Computed values

With SCAN, we obtain for a neutral Cd-on-Sn antisite defect in PbCdSnS3 (P3m1) (24-atom cell, from the pure elements) (remark: doubtful: it includes the strain energy of another functional's geometry) a formation enthalpy of -0.52 eV.
Calculations on the (010) surface of V5Mn6Ge (Cmmm) (6.0 Å film) with BEEF-vdW (remark: doubtful: the result may owe much to the strain of another method's geometry) yield a maximum atom-resolved spin moment of 2.954 μB.
With HSE06, we obtain for the (010) surface of VWMo2Si8 (Cmm2) (11.7 Å film) (remark: doubtful: it includes the strain energy of another functional's geometry) an E_surf of 2.65 J/m2.
With HSE06, we obtain for CaPbMo2O8 (I-4) a calculated VBM–CBM gap of 4.11 eV.
Calculations on Ti substituting for Al in Pb2AlTaO6 (Fm-3m) (1 in 4) with PBEsol yield a cell parameter a of 7.867 Å, an average distance from the impurity site to the 6 nearest atoms of 1.962 Å and a volumetric strain based on volume per atom of 1.508 %.
With r²SCAN, we obtain for S substituting for N (next to 1 Hf, 1 Ti and 4 Zr) in Hf2ZrTiN4 (P4mm) (1 in 16) a cell parameter a of 3.208 Å, a cell parameter along the c axis of 9.032 Å, an average distance from the impurity site to the 6 nearest atoms of 2.420 Å and a volumetric strain based on volume per atom of 3.297 %.
With r²SCAN, we obtain for Cd2STe (I-42d) a bulk modulus of 49 GPa.
Calculations on the (10-10) surface of FePt5 (P-62m) (8.2 Å film) with HSE06 yield a net magnetic moment μ of 1.02 μB/atom.
With PBEsol, we obtain for VRu2Ga (P4_2/mmc) a volume per atom of 13.2 A^3/atom.
With r²SCAN+D4, we obtain for Cs2K2ZnSb2 (R-3m) a calculated largest energy gap near the Fermi level of 1.403 eV and a calculated E_gap (HOMO-LUMO) of 1.403 eV.
Calculations on In2Ga4Te5Se (Cm) with HSE06+D3(BJ) yield a calculated smallest direct gap of 1.537 eV and a mh* (harmonic average over directions) of 0.381 m0.
Calculations on La replacing Sc (9-fold site) in Sc6Ru5Sn (C2/m) (1 in 12) with PBEsol yield a substitutional energy of 1.59 eV.
Calculations on Ta2Pt9Al (P4/mmm) with WC yield a density of states N(E) averaged over approximately EF ± 0.4 eV of 0.651 states/eV per atom.
Calculations on Si replacing Al (site 4 of 6) in ScAl3N4 (P3m1) (1 in 18) with r²SCAN yield a cell parameter a of 3.178 Å, a cell parameter along the c axis of 20.72 Å, an average distance from the impurity site to the 4 nearest atoms of 1.789 Å and a volumetric strain based on volume per atom of -0.366 %.
Calculations on the (001) surface of LaRuIn4 (Pmma) (22.2 Å film) with PBEsol yield an E_surf of 1.03 J/m2.
Calculations on Se substituting for Te in Au3NbTe4 (P-43m) (1 in 16) with r²SCAN yield a cell parameter a of 6.267 Å, an average distance from the impurity site to the 4 nearest atoms of 2.595 Å and a volumetric strain based on volume per atom of -0.627 %.
With HSE06, we obtain for Ir replacing Pt (site 1 of 5) in WPt14Pd (P4/mmm) (1 in 28) a density of states N(E) averaged over approximately EF ± 0.4 eV of 0.881 states/eV per atom.
Calculations on Cl substituting for Si (site 1 of 3) in orthorhombic BaSi2 (Pnma) (3.12% Cl) with r²SCAN+D4 yield a net μ_spin per cell of 1 μB and a maximum atom-resolved spin moment of 0.123 μB.
With rev-vdW-DF2, we obtain for N substituting for C in rock-salt NbC (Fm-3m) (25% N) a density of states N(E) averaged over approximately EF ± 0.4 eV of 0.391 states/eV per atom.
Calculations on the (110) surface of TiRhCoSn (F-43m) (8.7 Å film) with PBEsol+DMFT (remark: not the ground state) yield a long-time d-shell moment in the paramagnet (maximum over sites) of 0.550 μB, a maximum equal-time d-shell moment of 1.588 μB and a quasiparticle mass enhancement of 1.496.
Calculations on CaPd4Sn2 (I4/mcm) with PBEsol yield a bulk modulus of 120 GPa.
Calculations on the (100) surface of Zn2Sn2GeO8 (C2/m) (10.4 Å film) with AM05 yield an ionization potential (IP) of 7.05 eV.
Calculations on Co replacing Si (site 3 of 3) in HP2-silicon(IV) sulfide (1 in 12) with LDA (remark: doubtful) yield a calculated largest energy gap near the Fermi level of 1.079 eV.
With HSE06, we obtain for Ga replacing Zr in Co2ZrSi2 (I4/mmm) (1 in 5) a substitutional energy of 4.33 eV.
With AM05, we obtain for Zn replacing Al (11-fold site) in ZrPdAl5 (P4/mmm) (1 in 20) (remark: doubtful: it includes the strain energy of another functional's geometry) a substitutional energy of -0.04 eV.
With r²SCAN, we obtain for Cs8AgAuBr6 (Immm) a Cs4AuBr3–Cs4AgBr3 mixing energy (Cmmm endmembers as reference) of 0.323 meV atom⁻¹.
With r²SCAN+SOC, we obtain for Pt4CuSn (C2/m) a volume per atom of 15.6 A^3/atom.
With SevenNet-l3i5 (machine-learned potential), we obtain for a neutral C interstitial in ScTi2InC (P4/mmm) (30-atom cell, from the pure elements) a formation enthalpy of -0.48 eV.
With SOGGA, we obtain for the (100) surface of Mg3WRh4 (I4/mmm) (10.9 Å film) a workfunction of 4.43 eV.
With r²SCAN, we obtain for cubic antiperovskite Ba3SnO a cell parameter a of 5.464 Å, a ρ_calc of 5.565 g/cm3, a mean NN distance of 2.958 Å and an average distance d_avg from Ba to the 2 nearest atoms of 2.732 Å. Experimentally, Ba3SnO (Pm-3m) has a = 5.444 Å (single crystal, 295 K, single-crystal XRD).
With LDA, we obtain for a neutral missing Mo atom (site 1 of 3) in Mo5RuIrAl (Pmm2) (32-atom cell, from the pure elements) (remark: doubtful: it includes the strain energy of another functional's geometry) a formation enthalpy of 3.39 eV.
Calculations on the (111) surface of vacancy-ordered double perovskite rubidium hexachlorozirconate (5.8 Å film) with r²SCAN yield an electron affinity (EA) of 3.12 eV.